First-principles data

crystal, symmetry, system, experimental value, method, remark, result
intermetallic Sr2PdAl, R3m, -, -, PET-OMat-S (machine-learned potential), -, formation energy -0.49 eV/atom
intermetallic NbGa, Cmcm, -1% biaxial strain in the (010) plane, -, TM, "doubtful: the average over energy may be far from the value at the Fermi level itself, and can even change the other way", density of states within about 0.2 eV of the Fermi level 0.264 states/eV per atom
intermetallic MgYScNi2, I-4m2, -, -, HSE06, -, calculated band gap 0.00 eV
BaSrTa2N2Se4, I4mm, -, -, r2SCAN, -, calculated band gap 0.18 eV
γ-MoC, P-6m2, "+2% biaxial strain in the (0001) plane, other dimensions held", -, LDA, without LO-TO splitting, highest zone-center phonon 590 cm-1
intermetallic CaMgZnAl, F-43m, at 1.5 GPa, -, HSE06, -, calculated band gap 0.00 eV
HfCuCd, P4/nmm, -, -, HSE06, -, lowest optical phonon at the zone centre (negative if imaginary) 50.77 cm⁻¹
BaIn2S2Se2, Cccm, -, -, r2SCAN, -, electron effective mass 0.28 m_e
tungsten titanium nitride WTi3N4, Pmm2, -, -, PBEsol, -, density of states within about 0.2 eV of the Fermi level 0.517 states/eV per atom; spin polarisation near the Fermi level -18.47 %; shear modulus (Hill average) 211.4 GPa; Young's modulus (Hill average) 514.5 GPa; largest spin moment on one atom 0.363 μB; Poisson's ratio (Hill average) 0.217
CsGaTe2, P-1, -, -, vdW-DF3-opt2, -, formation energy -0.73 eV/atom
indium aluminum molybdenum oxide InAlMo2O8, P-3m1, -0.5% biaxial strain in the (0001) plane, -, PBEsol, without LO-TO splitting, highest zone-center phonon 1000 cm-1
copper aluminum gallium oxide CuAl3Ga2O8, Imm2, -, -, LDA, doubtful: it includes the strain energy of another functional's geometry, formation energy -2.52 eV/atom
intermetallic TaVNbRu, P4mm, -, -, mBEEF, -, formation energy -0.25 eV/atom
Ca3V2O8, C2/m, -, "Ca3V2O8 (R3c): formation enthalpy = -3780 kJ/mol (298 K, thermochemical tables)", HSE06, -, formation energy -2.92 eV/atom
BaNbNO2, P4mm, -, "BaNbNO2 (perovskite, Pm-3m): band gap = 1.7 eV", LDA, -, calculated band gap 0.73 eV
2H-GaS, -, -1.5% uniaxial strain along [0001], unstrained GaS (P63/mmc): volume = 21.57 Å³/atom (diffraction), LDA, -, volume 20.4 Å³/atom
YBiO2S, P3m1, on the lattice of LaBiO2S, -, HSE06, -, calculated smallest direct gap 3.609 eV
nickel palladium sulfide Ni2PdS4, Cmmm, -, -, optB88-vdW, -, density of states within about 0.2 eV of the Fermi level 0.556 states/eV per atom
Be2Zn3S2Se3, R3m, -, -, PBEsol, without LO-TO splitting, highest zone-center phonon 586 cm-1
zinc hafnium oxide ZnHfO3, R3c, -, -, PBEsol, doubtful, lattice constant c 14.30 Å
cesium potassium gold chloride CsK3AuCl3, Pm-3m, "+3% biaxial strain in the (111) plane, other dimensions held", -, LDA, -, "energy relative to the unstrained cell 6.822 meV/atom; mean in-plane stress, positive in tension 1.138 GPa"
La2Au4Zn2GaSn, C222, -, -, PBEsol, -, formation energy -0.61 eV/atom
VTaNbIr, F-43m, -, -, HSE06, without LO-TO splitting, highest zone-center phonon 240 cm-1
VFeF6, R-3, -2% biaxial strain in the (0001) plane, -, r2SCAN, -, volume 12.2 Å³/atom